Calculations on SO2 (Aea2) (at 1 GPa) with PET-OMAD-S+D3(BJ) (machine-learned potential) yield a V/N of 16 Å^3/atom. When SO2 (Aea2) at ambient pressure is measured, the volume is 18.45 Å³/atom (143 K, diffraction).
With PBEsol, we obtain for Li2NbSbO6 (R-3) a V/N of 11 Å^3/atom.
Calculations on tetragonal BaGa2GeMn (P4/mmm) (-1.2% biaxial strain in the (100) plane) with WC yield a V/N of 20 Å^3/atom.
With HSEsol, we obtain for orthorhombic CrNi3P3Pd2 (Amm2) a V/N of 12 Å^3/atom.
With PBEsol, we obtain for tetragonal Ba2Ca6La3Sr (I4mm) a V/N of 42 Å^3/atom.
With r2SCAN+D4, we obtain for cubic HgO2 (Pa-3) a V/N of 14 Å^3/atom. Measurements on HgO2 (Pbca) find a volume of 14.62 Å³/atom (diffraction).
Calculations on tetragonal Cu3In2Ti (P4/mmm) with MACE-MPA-0 (machine-learned potential) yield a V/N of 16 Å^3/atom.
With PET-OMat-S (machine-learned potential), we obtain for B19 IrW (Pmma) (-0.75% biaxial strain in the (100) plane) a V/N of 15 Å^3/atom. Experiment gives unstrained IrW (Pmma) a volume of 14.78 Å³/atom (diffraction).
Calculations on wurtzite ZnO (P63mc) (-0.5% uniaxial strain along [1-100]) with r2SCAN yield a V/N of 12 Å^3/atom. Measurements on unstrained ZnO (P63mc) find a volume of 11.90 Å³/atom (293 K, diffraction).
With PBEsol, we obtain for Ta3Ti5 (P4/mmm) (remark: doubtful: it relaxed to a cell whose proportions differ from the given one's by over 8%) a V/N of 17 Å^3/atom.
With HISS, we obtain for tetragonal RuSn2 (I4/mcm) a V/N of 19 Å^3/atom. In the lab, it shows a volume of 19.37 Å³/atom (diffraction).
Calculations on CuCN2 (Cmcm) with r2SCAN yield a V/N of 10 Å^3/atom. In the lab, it shows a volume of 10.86 Å³/atom (diffraction).
Calculations on tetragonal Ga2InP3 (I-4m2) (+1.2% biaxial strain in the (001) plane) with PBEsol+D3 yield a V/N of 22 Å^3/atom.
Calculations on cubic Li2SiZn (F-43m) with PBEsol yield a V/N of 13 Å^3/atom. Measurements on Li2SiZn (P-3m1) find a volume of 16.06 Å³/atom (diffraction).
With PET-OMat-S (machine-learned potential), we obtain for hexagonal B6Hf2Zr (P6/mmm) a V/N of 10 Å^3/atom.
With SevenNet-0 (machine-learned potential), we obtain for rhombohedral Br6In2RbY (R3) a V/N of 41 Å^3/atom.
Calculations on cubic BP (Fm-3m) with PET-OMAD-S (machine-learned potential) yield a V/N of 10 Å^3/atom. In experiments on BP (F-43m), the volume is 11.68 Å³/atom (diffraction).
Calculations on tetragonal AlInLa2O2Sr4 (I4/mmm) with HSE06 yield a V/N of 27 Å^3/atom.
Calculations on monoclinic GaIn5P2Sb4 (Cm) with PET-MAD-S 1.6 (machine-learned potential) yield a V/N of 31 Å^3/atom.
Calculations on tetragonal Ag2SrZn2 (I4/mmm) with WC yield a V/N of 21 Å^3/atom.
With HSE06, we obtain for tetragonal BaBiHHg (P4/nmm) a V/N of 26 Å^3/atom.
With LDA, we obtain for trigonal LaNi2ScSn2 (P-3m1) (at 3 GPa) a V/N of 19 Å^3/atom.
With HSE06, we obtain for hexagonal NiPZr (P6_3/mmc) a V/N of 15 Å^3/atom.
Calculations on tetragonal AgCdGeNaSe4 (I-4) with r2SCAN yield a V/N of 27 Å^3/atom.